compound, symmetry, system, functional, remark, result, experiment
Fe2Si, P-3m1, "Cr atom occupying a Fe lattice site (CrFe) (next to 3 Fe and 5 Si), sublattice concentration 1/24", PBEsol, doubtful, lattice parameter along the a axis 3.888 Å; unit-cell edge length c 4.781 Å; mean dopant-site bond length (CN = 8) 2.399 Å; relative change in volume per atom 0.371 %, -
PtAu3, Pmm2, "Ni substituting for Au (site 1 of 3), 1 in 24", r2SCAN, -, lattice parameter along the a axis 2.849 Å; lattice constant b 4.794 Å; unit-cell edge length c 4.903 Å; mean dopant-site bond length (CN = 12) 2.817 Å; relative change in volume per atom -1.160 %, -
Ga3AlN2P2, P3m1, "Se substituting for N (next to 1 Al and 3 Ga), 1 in 8", r2SCAN, -, lattice parameter along the a axis 3.607 Å; unit-cell edge length c 11.68 Å; mean dopant-site bond length (CN = 4) 2.478 Å; relative change in volume per atom 5.969 %, -
LaNiO2, P4/mmm, -, r2SCAN, -, lattice parameter along the a axis 3.946 Å; unit-cell edge length c 3.376 Å, "a = 3.958, c = 3.363 Å (infinite-layer tetragonal, 300 K, powder XRD)"
MgAl2Te4, Ama2, -, HSE06, -, lattice parameter along the a axis 8.713 Å; lattice constant b 8.759 Å; unit-cell edge length c 12.02 Å; crystal density 4.262 g/cm3; ⟨dNN⟩ 2.629 Å; average distance between Al and its 4 nearest neighbours 2.653 Å, -
epsilon-FeSi, P213, "Li atom occupying a Si lattice site (LiSi), sublattice concentration 1/16", r2SCAN, "doubtful: the cells may be in different spin or electronic states, so their differences needn't come from the stated change", lattice parameter along the a axis 4.452 Å; mean dopant-site bond length (CN = 13) 2.549 Å; relative change in volume per atom 3.349 %, -
CdSnO3, P21/m, -, HSE06, -, lattice parameter along the a axis 5.821 Å; lattice constant b 3.255 Å; unit-cell edge length c 8.327 Å; crystal density 6.186 g/cm3; ⟨dNN⟩ 2.052 Å; lattice parameter β (conventional cell) 108.3 deg, "CdSnO3 (perovskite type, Pnma): density 7.615 g/cm³ (X-ray cell volume)"
ZrGe2Si3N8, Cc, -, HSE06, -, lattice parameter along the a axis 8.045 Å; lattice constant b 14.21 Å; unit-cell edge length c 5.926 Å, -
Fe3Co2Pt3Ni4, Pmm2, "Ga atom occupying a Ni lattice site (GaNi) (next to 4 Fe, 2 Ni and 6 Pt), sublattice concentration 1/16", r2SCAN, -, lattice parameter along the a axis 3.626 Å; lattice constant b 3.728 Å; unit-cell edge length c 10.96 Å; mean dopant-site bond length (CN = 12) 2.669 Å; relative change in volume per atom 0.620 %, -
In7P3As3Sb, Imm2, "S substituting for P (site 2 of 3), 1 in 6", r2SCAN, -, lattice parameter along the a axis 4.330 Å; lattice constant b 4.328 Å; unit-cell edge length c 42.60 Å; mean dopant-site bond length (CN = 4) 2.660 Å; relative change in volume per atom 1.223 %, -
Pb8S7Se, Cmmm, "Cl substituting for S (site 2 of 3), 1 in 14", r2SCAN, -, lattice parameter along the a axis 8.504 Å; lattice constant b 24.06 Å; unit-cell edge length c 4.262 Å; mean dopant-site bond length (CN = 6) 3.143 Å; relative change in volume per atom 0.906 %, -
Ca2SnSb2, C2/m, -, PBEsol, -, lattice parameter along the a axis 8.537 Å; lattice constant b 8.922 Å; unit-cell edge length c 4.366 Å; crystal density 5.142 g/cm3; ⟨dNN⟩ 3.126 Å; average distance between Ca and its 8 nearest neighbours 3.306 Å, -
Nb2Ni, I4/mcm, "Zr atom occupying a Nb lattice site (ZrNb), sublattice concentration 1/16", r2SCAN, -, lattice parameter along the a axis 6.220 Å; unit-cell edge length c 4.877 Å; mean dopant-site bond length (CN = 15) 3.021 Å; relative change in volume per atom 0.951 %, -
CdZn2Se3, P3m1, "Sb atom occupying a Cd lattice site (SbCd), sublattice concentration 1/4", PBEsol, -, lattice parameter along the a axis 4.057 Å; unit-cell edge length c 10.38 Å; mean dopant-site bond length (CN = 4) 2.791 Å; relative change in volume per atom 1.696 %, -
K5PtAgO2, P4/mmm, -, r2SCAN, -, lattice parameter along the a axis 5.324 Å; unit-cell edge length c 9.196 Å; crystal density 3.379 g/cm3; ⟨dNN⟩ 2.570 Å; average distance between Pt and its 2 nearest neighbours 2.050 Å, -
TaAs, I41md, "vanadium atom occupying a Ta lattice site, sublattice concentration 1/18", r2SCAN, -, lattice parameter along the a axis 3.430 Å; unit-cell edge length c 11.74 Å; mean dopant-site bond length (CN = 6) 2.560 Å; relative change in volume per atom -0.624 %, -
ilmenite NiTiO3, -, "La atom occupying a Ti lattice site (LaTi), sublattice concentration 1/8", r2SCAN, not the ground state, lattice parameter along the a axis 5.112 Å; unit-cell edge length c 13.63 Å; mean dopant-site bond length (CN = 6) 2.431 Å; relative change in volume per atom 2.800 %, -
Hf2S, P63/mmc, "La atom occupying a Hf lattice site (LaHf), sublattice concentration 1/16", r2SCAN, -, lattice parameter along the a axis 3.413 Å; unit-cell edge length c 11.92 Å; mean dopant-site bond length (CN = 3) 2.818 Å; relative change in volume per atom 3.417 %, -
CoNiCu4, R-3m, -, PBEsol, -, lattice parameter along the a axis 3.821 Å; unit-cell edge length c 18.73 Å; crystal density 7.822 g/cm3; ⟨dNN⟩ 2.337 Å; shortest interatomic contact 2.336 Å, -
ordered Ge0.25Si0.75, P3m1, -, r2SCAN, -, lattice parameter along the a axis 3.868 Å; unit-cell edge length c 12.78 Å, -
SnGe4Se2Te3, R3m, -, r2SCAN, -, lattice parameter along the a axis 4.138 Å; unit-cell edge length c 54.98 Å, -
Ti2Pd2InSb, Fdd2, -, r2SCAN, -, lattice parameter along the a axis 8.720 Å; lattice constant b 8.720 Å; unit-cell edge length c 12.38 Å, -
Ag2GaBO4, I-4, -, PBEsol, -, lattice parameter along the a axis 4.845 Å; unit-cell edge length c 7.585 Å; crystal density 6.721 g/cm3; ⟨dNN⟩ 1.750 Å; average distance between Ag and its 4 nearest neighbours 2.358 Å, -
Ni6PtGe4, P3m1, "Sb atom occupying a Ge lattice site (SbGe) (site 1 of 4), sublattice concentration 1/12", r2SCAN, -, lattice parameter along the a axis 3.930 Å; unit-cell edge length c 10.97 Å; mean dopant-site bond length (CN = 7) 2.667 Å; relative change in volume per atom 1.747 %, -